DFT (PBE) run on orthorhombic NbVTl₆O₈ (Amm2), (001) in-plane biaxial strain of -0.8% finished: longest Tl bond length in the first coordination shell = 2.903 Å, out-of-plane strain normal to (001) = 0.923 %
rVV10 run on WMoS4 (P-6m2) finished: minimum optical phonon frequency ω_min at the Γ point (imaginary modes negative) = 27.45 cm⁻¹
LAK run on Cu (Fm-3m) finished: average volume per atom = 12.2 A^3/atom; vs observed: volume = 11.81 Å³/atom (diffraction)
DFT (PBEsol) run on tetragonal tungsten(VI) oxide (P4/nmm), (110) in-plane biaxial strain of -4.5% finished: calculated energy gap = 0.59 eV; vs observed: unstrained WO3 (monoclinic, P21/c): band gap = 2.8 eV
DFT (r2SCAN) run on delafossite cuprous aluminate (R3̄m) finished: minimum optical phonon frequency ω_min at the Γ point (imaginary modes negative) = 160.1 cm⁻¹
SevenNet-0 (machine-learned potential) run on hexagonal InCuAu (P6₃/mmc) finished: formation energy per atom = -0.03 eV per atom
TPSS run on AlInGa2S6 (R3), +1.2% biaxial strain in the (0001) plane finished: calculated energy gap = 1.08 eV
DFT (PBE) run on cubic Sc₂CdO₄ (Fd3̄m), at the lattice parameters of CdIn₂O₄ finished: G_VRH = 56.20 GPa, E_VRH = 141.2 GPa, c11 = 149.7 GPa, c12 = 69.97 GPa, c44 = 70.75 GPa
SevenNet-l3i5 (machine-learned potential) run on orthorhombic Pb₂Cs₂ClBr₅ (Fmm2) finished: average volume per atom = 41.0 A^3/atom
DFT (PBE) run on cubic Pb₃Y (Pm3̄m), at p = 10 GPa (remark: without LO-TO splitting) finished: maximum zone-center phonon frequency (no LO-TO splitting) = 152 cm⁻¹
PBEsol+U run on tetragonal VTiO₄ (I4̄m2), (110) in-plane biaxial strain of -1% finished: electronic DOS in a window of about ±0.2 eV centered on the Fermi energy = 0.498 states/eV per atom, electron spin polarization in an energy window around EF = 100 %, largest atomic spin magnetic moment = 1.103 μ_B
DFT (PBEsol) run on B1 niobium monocarbide, (001) in-plane biaxial strain of -2.4% finished: electronic DOS in a window of about ±0.2 eV centered on the Fermi energy = 0.343 states/eV per atom, mean Fermi speed = 8.438 10⁵ m/s, strain energy = 35.66 meV/atom, average in-plane normal stress (+ tensile, − compressive) = -22.42 GPa
DFT (PBE) run on tetragonal SnTiSr₂O₆ (P4/mmm) (remark: doubtful) finished: orientationally averaged effective hole mass (harmonic average) = 1.111 m0
DFT (PBE) run on monoclinic GeSi₂O₆ (C2) finished: average volume per atom = 13.6 A^3/atom
HSE06@PBE run on orthorhombic GeSiO₄ (Ima2), at p = 3 GPa finished: calculated Eg (direct) = 5.945 eV
DFT (PBE) run on W (Fm-3m) finished: electronic DOS in a window of about ±0.2 eV centered on the Fermi energy = 1.326 states/eV per atom